formula, symmetry, system, method, volume [A^3/atom], measured
B3N2As, "P3m1, trigonal", 8 GPa, LAK, 8.2, -
zinc-blende BeS, "F-43m, cubic", -, PBEsol, 14.1, -
AlGa2InSb2As2, "Amm2, orthorhombic", -, r²SCAN, 27.3, -
MoW2Nb2Ta, "Cmmm, orthorhombic", -, PET-OMAD-S (machine-learned potential), 16.4, -
SnGeSi4, "I-4m2, tetragonal", (001) in-plane biaxial strain of -2.25%, PBEsol, 21.9, -
Nb2Ta3HfC6, "P3m1, trigonal", -, vdW-DF3-opt2, 11.3, -
InGa3BSb5, R3m, -, HSE06, 27.8, -
GeSi2, "I41/amd, tetragonal", 1 GPa, PET-MAD-S 1.6 (machine-learned potential), 20.7, -
TiAgCuFr2S4, "C222, orthorhombic", uniaxially strained by +2% along [010], PET-MAD-S 1.6+D3(BJ) (machine-learned potential), 27.3, -
rock-salt PbSe, Fm-3m, +2.4% biaxial strain in the (110) plane, GFN1-xTB (tight binding), 26.7, "unstrained PbSe (Fm-3m): volume 28.67 Å³/atom (298 K, diffraction)"
Au2NaKSe2, "Amm2, orthorhombic", -, r²SCAN, 28.0, -
ordered Ge0.5Si0.5O2, "Cmmm, orthorhombic", (001) in-plane biaxial strain of +1%, GAM, 9.0, -
MnFe3B2, "Fmm2, orthorhombic", -, r²SCAN, 9.3, -
In3Te4, "R-3m, rhombohedral", uniaxially strained by +1.5% along [1-100], rVV10, 32.5, -
GeO2, Pna21, -0.5% uniaxial strain along [100], HSE06, 16.1, unstrained GeO2 (P42/mnm): volume 9.26 Å³/atom (diffraction)
Hf2V2CN2, Imm2, -, SG4, 11.5, -